Calculated properties

* NaClO3 (sodium chlorate) [P213], geometry: r2SCAN-rVV10: r²SCAN (remark: of the electrons alone, at long wavelengths) refractive index 1.54, birefringence 0.000 [measured: refractive index 1.513 (at 656.3 nm, 298 K)]
* IrS2 (iridium(IV) sulfide) [Pnma]: PBE formation energy -0.41 eV/atom [measured: formation enthalpy -138 kJ/mol]
* Na3AlF6 (sodium aluminum fluoride) [P21/c], crystal structure from r2SCAN with D4 dispersion: r²SCAN (remark: of the electrons alone, at long wavelengths) refractive index 1.36, birefringence 0.00149 [measured: refractive index 1.32 (at 550 nm), size of the birefringence 0.001 (cryolite, single crystal, at 589 nm)]
* Hf2SnC MAX phase [P63/mmc]: OFR2 bulk modulus 151 GPa [measured: bulk modulus 169 GPa (MAX phase)]
* eulytite (bismuth orthosilicate): rev-vdW-DF2 formation energy -2.12 eV/atom
* defect chalcopyrite ZnGa2Se4 [I-4]: RPBE volume 26.4 Å³/atom
* otavite (cadmium carbonate): optB88-vdW bulk modulus 100 GPa [measured: bulk modulus 97 GPa]
* KAg11V4O16 [Pbca]: r2SCAN+D4 lattice constant a 10.416 Å, lattice constant b 16.380 Å, lattice constant c 10.544 Å
* BaCuB2O5 [C2]: HSE06 spin moment of Cu 0.75 μB
* α-dicobalt silicide: vdW-DF-cx formation energy -0.48 eV/atom [measured: formation enthalpy -115.4 kJ/mol, or -0.3987 eV/atom]
* W5Si3-type pentavanadium trisilicide: LDA formation energy -0.63 eV/atom [measured: formation enthalpy -400 kJ/mol (298 K)]
* Hf3Si2 [P4/mbm]: optB86b-vdW volume 17.8 Å³/atom
* Tl2CeP2S7 [P21/c]: r2SCAN+D4 formation energy -0.93 eV/atom
* rock-salt RbF [Fm-3m]: HSE06+D3 Debye temperature 232 K [measured: Debye temperature 215.1 K (rock salt, single crystal, 295 K, from elastic constants, Hill average of room-temperature elastic constants, ultrasonic pulse)]
* α-InCl [P213]: AM05 lattice constant a 12.275 Å [measured: a = 12.373 Å (β (yellow, cubic))]
* BaNd2CuO5 [P4/mbm]: r2SCAN+rVV10 lattice constant a 6.694 Å, lattice constant c 5.803 Å [measured: a = 6.703, c = 5.819 Å]
* PbCl2-type ThS2 [Pnma]: PBE0 formation energy -2.27 eV/atom [measured: formation enthalpy -626.3 kJ/mol (298 K)]
* NaMnF3 [Pnma]: r2SCAN+U calculated band gap 3.89 eV
* D024 TiPd3 [P63/mmc]: r2SCANh formation energy -0.70 eV/atom [measured: formation enthalpy -0.674 eV per atom]
* stibnite Sb2S3 [Pnma]: r2SCANh bulk modulus 21 GPa [measured: bulk modulus 27.2 GPa (300 K, synchrotron powder XRD)]
* Cr5Ge3 [I4/mcm]: AM05 spin moment of Cr 0.00 μB
* zinc-blende aluminum nitride: AM05 lattice constant a 4.379 Å [measured: a = 4.38 Å (zincblende, metastable polytype)]
* spinel Sn3N4 [Fd-3m]: AM05 formation energy 0.15 eV/atom
* thio-LISICON Li4GeS4: B3LYP lattice constant a 14.101 Å, lattice constant b 7.824 Å, lattice constant c 6.303 Å [measured: a = 14.034, b = 7.755, c = 6.15 Å (diffraction, on the paper's own axes)]
* YNiSi3 [Cmmm]: HSE06+D3 formation energy -0.85 eV/atom
* NdGaO3 [Pnma]: r²SCAN (remark: the highest polar mode's) TO phonon at Γ 597 cm⁻¹
* Eu2W3O12 (europium(III) tungstate) [C2/c]: LDA lattice constant a 7.539 Å, lattice constant b 10.991 Å, lattice constant c 11.262 Å, cell angle β 105.97 degrees
* MgZn2-type ScOs2: optB88-vdW formation energy -0.43 eV/atom
* H-phase Ti2CS: r²SCAN longitudinal speed of sound 8.99 km/s, transverse speed of sound 5.50 km/s, Debye temperature 778 K [measured: longitudinal speed of sound 8200 m/s (polycrystal), transverse speed of sound 5.2 km/s (hexagonal 211 MAX phase, ceramic, 300 K, ultrasonic echo-pulse), Debye temperature 745 K (hexagonal 211 MAX phase, ceramic, 300 K, from elastic constants, ultrasonic time-of-flight)]
* hcp magnesium metal: revTPSS lattice constant a 3.171 Å, lattice constant c 5.201 Å [measured: a = 3.21, c = 5.21 Å (hcp, 298 K)]
* Heusler Ru2HfSn: rVV10 lattice constant a 6.491 Å
* bismite (bismuth(III) oxide): revPBE+D3 formation energy -1.22 eV/atom [measured: formation enthalpy -574 kJ/mol (monoclinic, 298 K)]